DFT results

At the DFT-LDA level, Ag (C2/m) shows a volume of 16.3 Å³ per atom. Experiment gives Ag (Fm-3m) a volume of 17.06 Å³/atom (diffraction). At the DFT-LDA level, ordered In₀.₈Ga₀.₂Sb (R3m) (remark: doubtful) shows a D(E) averaged from about 0.2 eV below to about 0.2 eV above EF of 0.035 states/eV per atom. According to HSE06@PBE, ordered Sn₀.₅Ge₀.₅Te (R3m) has a calculated minimum direct band gap of 0.811 eV. At the GGA-PBEsol level, AlGaB2N4 (P-42m) shows a static dielectric constant of 10.4. According to GGA-PBEsol, ordered Mg₂HfSn₀.₅Si₀.₅N₄ (P1) has a calculated minimum direct band gap of 2.597 eV. According to GGA-PBE, Ge5 Si9 (R3m) ((10-10) in-plane biaxial strain of +3%) has a volume of 22.5 Å³ per atom. According to r2SCAN+D3(BJ), a freestanding sheet of In6 S1 Se5 (uniaxial strain of +1% parallel to the shortest primitive vector) has an ionization potential (IP) of 6.28 eV. According to SevenNet-0 (machine-learned potential), Mg1 Pd1 Te4 (P2₁/c) has a lowest optical phonon frequency at Γ (imaginary shown as negative) of 22.04 1/cm. According to GGA-PBEsol, Pt2AgCu5 (Cmmm) (-1.5% biaxial strain in the (010) plane) has a volume of 12.9 Å³ per atom. According to SCAN, NaCrTeS4 (P2/m) (-4.5% uniaxial strain along [010]) has a maximum spin magnetic moment on a single atom of 2.846 μ_B. At the GGA-PBE level, Ge3 N2 P2 (Pm) ((001) in-plane biaxial strain of -1%) (remark: doubtful) shows a strain-induced change in total energy of 2.024 meV per atom. At the GGA-PBE level, ordered Ga₀.₅Al₀.₅N (P3m1) ((0001) in-plane biaxial strain of -1.5%) shows a volume of 11.0 Å³ per atom. At the RPBE level, Pb3 Pt1 Se3 Te1 (P4/mmm) shows a D(E) averaged from about 0.2 eV below to about 0.2 eV above EF of 0.379 states/eV per atom. According to HSE, O6 Pb2 Sc1 Ta1 (Pmm2) ((001) in-plane biaxial strain of -1%) has a calculated VBM–CBM gap of 3.54 eV. At the GGA-PBEsol level, ordered AlP₀.₈As₀.₂ (I-4) shows a directionally averaged hole effective mass (harmonic mean) of 0.326 m₀, a Hill-averaged shear modulus GH of 44.41 GPa, an E_VRH of 113.2 GPa, an elastic stiffness c11 of 133.9 GPa and an elastic stiffness c12 of 53.87 GPa. At the GGA-PBEsol level, ordered PbZr₀.₅Ti₀.₅O₃ (Amm2) shows an E_form of -2.48 eV atom⁻¹. At the PBE+D3(BJ) level, CsCuF2 (R-3m) shows a volume of 17.7 Å³ per atom. According to r²SCAN, ordered Si₀.₇₅Ge₀.₂₅O₂ (Pmmm) (uniaxial [100] strain of +0.5%) has a conduction-band effective mass of 0.44 m₀. At the rSCAN level, Mg2TlAl (F-43m) shows a volume of 22.4 Å³ per atom. According to GGA-PBE, Al2 P3 (C2/m) has an E_form of 0.04 eV atom⁻¹. At the HSE06@PBE level, orthorhombic InS (+3% [100]/[001] shear strain) shows a calculated VBM–CBM gap of 1.51 eV. When unstrained InS (orthorhombic, Pnnm) is measured, the band gap is 1.9 eV. At the rVV10 level, GeSb2S2Te2 (R3m) shows a calculated minimum direct band gap of 0.591 eV. According to vdW-DF-cx, S10 Ta3 V1 (P4mm) has a net magnetic moment μ of 0.06 μ_B/atom. According to DFT-LDA, MgCd2Zn3Se6 (P31m) (+2.4% uniaxial strain along [1-100], other dimensions held) has a conduction-band effective mass of 0.09 m₀.